Simulation summary

BiCsO8Re2 in P-3m1, (0001) biaxial strain, ε = -1.5% | PBEsol | mean density of states in a window of roughly ±0.4 eV centred on EF 0.447 states/eV per atom | E_strain 1.553 meV/atom | mean in-plane stress σ∥ (positive = tensile) -0.744 GPa
Al4AsGa4N7 in Pm, uniaxial strain ∥ [100]: -1.6% | PBE | cell parameter a 5.598 Å | b-axis length 3.266 Å | cell parameter along the c axis 11.00 Å | crystallographic density Dx 4.696 g/cm^3 | avg. NN distance rNN 1.956 Å | shortest center-to-vertex distance in the N coordination polyhedron 1.863 Å
Ge5S6Sn in Pm | PBEsol (remark: doubtful: the gap is so narrow that the bands may be crossed or inverted) | calculated energy band gap 0.14 eV
As4Ca3Zn4 in Immm | revPBE | calculated energy band gap 0.00 eV
PdPtGeSi in Pmn21 | PW91 (remark: doubtful: it includes the strain energy of another functional's geometry) | ΔHf -0.51 eV per atom
HfSi in Cmmm | WC | mean density of states in a window of roughly ±0.2 eV centred on EF 0.472 states/eV per atom | mean Fermi velocity ⟨vF⟩ 4.970 10⁵ m/s
ordered In0.25Sc0.75N in P-6m2 | PBE | ΔHf -1.27 eV per atom
HfSSe in P3m1 | rev-vdW-DF2 | mean atomic volume 23.4 Å³/atom
Cr2Se3 in R-3 | LDA | mean atomic volume 17.5 Å³/atom; vs experiment: volume 19.49 Å³/atom (diffraction)
AlCuIN in R3m | MS2 | mean density of states in a window of roughly ±0.2 eV centred on EF 0.357 states/eV per atom | mean Fermi velocity ⟨vF⟩ 4.125 10⁵ m/s
N3Sc2Y in I4/mmm | PBEsol | mean density of states in a window of roughly ±0.2 eV centred on EF 0.025 states/eV per atom
HfZrS4 in P21/m | LDA | mean atomic volume 18.9 Å³/atom
cubic GaN, under 3 GPa | PBE (remark: without LO-TO splitting) | highest-frequency Γ mode without LO–TO splitting 526 cm⁻¹; vs experiment: GaN (F-43m) at ambient pressure: highest zone-centre phonon 552 cm⁻¹
BaPb3 in R-3m, (0001) biaxial strain, ε∥ = -2.25%, ε⊥ = 0 | PBEsol (remark: doubtful) | E_strain 8.614 meV/atom
NbN in Fm-3m | PBE | bulk elastic modulus 309 GPa; vs experiment: bulk modulus 292 GPa (single crystal, from measured single-crystal elastic constants)
α-cristobalite O2Si, (001) biaxial strain, ε = +1.2% | CHGNet 0.3.0 (machine-learned potential) | mean atomic volume 16.0 Å³/atom; vs experiment: unstrained O2Si (P41212): volume 14.40 Å³/atom (338 K, diffraction)
AlB2P3 in P3m1, uniaxial [0001] strain of +1%, laterally clamped | PBE | avg. NN distance rNN 2.044 Å | shortest center-to-vertex distance in the Al coordination polyhedron 2.248 Å | longest Al–neighbour distance in the first coordination sphere 2.412 Å
Ni2SiZn3 in Fd-3m | MACE-MPA-0 (machine-learned potential) | mean atomic volume 12.8 Å³/atom
HfN3TiZr in C2/m, (001) biaxial strain, ε = +0.5% | r2SCAN | mean density of states in a window of roughly ±0.4 eV centred on EF 0.305 states/eV per atom | E_strain 0.788 meV/atom | mean in-plane stress σ∥ (positive = tensile) 2.421 GPa
O5Ta2 in Cm | HSE06 | calculated smallest direct gap 4.660 eV; vs experiment: O5Ta2 (Amm2): band gap 4.0 eV (powder, diffuse reflectance)
Hf3Mg3Tl2 in Amm2 | PBE (remark: doubtful: it includes the strain energy of another functional's geometry) | ΔHf 0.09 eV per atom
SnZnSeTe in P3m1 | mBJ | electron effective mass 0.51 m₀
cubic perovskite O3SrTi | CHGNet 0.3.0 (machine-learned potential) | lowest zone-center optical phonon frequency (negative if imaginary) -49.93 cm⁻¹
ordered In0.75Ga0.25P in Cm | PBE | average P-site bond length (4 nearest neighbors) 2.533 Å